{"compound": "BeP2O6", "space_group": "P21/c", "method": "r2SCAN meta-GGA", "ε_elec from r2SCAN": 2.43}
{"compound": "potassium beryllium sulfide (K2BeS2)", "space_group": "Ibam", "method": "HSE06 hybrid DFT", "calculated energy band gap [eV]": 4.26}
{"compound": "scandium nickel silicide (Sc2NiSi)", "space_group": "Amm2", "method": "DFT (PBE)", "mass per unit volume [g/cm^3]": 4.17, "atomization energy per atom [eV/atom]": 5.07, "DOS at the Fermi level [per eV per atom]": 0.60}
{"compound": "Na4UO5", "space_group": "I4/m", "method": "HSE06 hybrid DFT", "calculated direct band gap [eV]": 4.15}
{"compound": "NaMn2Si2", "space_group": "I4/mmm", "method": "r2SCAN meta-GGA", "volume [Å3/atom]": 17.4}
{"compound": "MnO2", "space_group": "Pmmn", "method": "DFT (PBE)", "highest magnetic moment on any atom [Bohr magnetons]": 2.06, "volume magnetization μ_0M [T]": 0.00, "FM stabilisation energy against the most favourable competing order [meV per magnetic atom]": -109, "experiment": "MnO2 (rutile, P42/mnm): ordered moment = 2.34 μB (for Mn, neutron scattering)"}
{"compound": "KPd2Pb2 intermetallic", "space_group": "I4/mmm", "method": "r2SCAN meta-GGA", "E_form [eV/atom]": -0.29}
{"compound": "lutetium scandium nitride (LuScN2)", "space_group": "R-3m", "method": "r2SCAN meta-GGA", "E_form [eV/atom]": -2.10}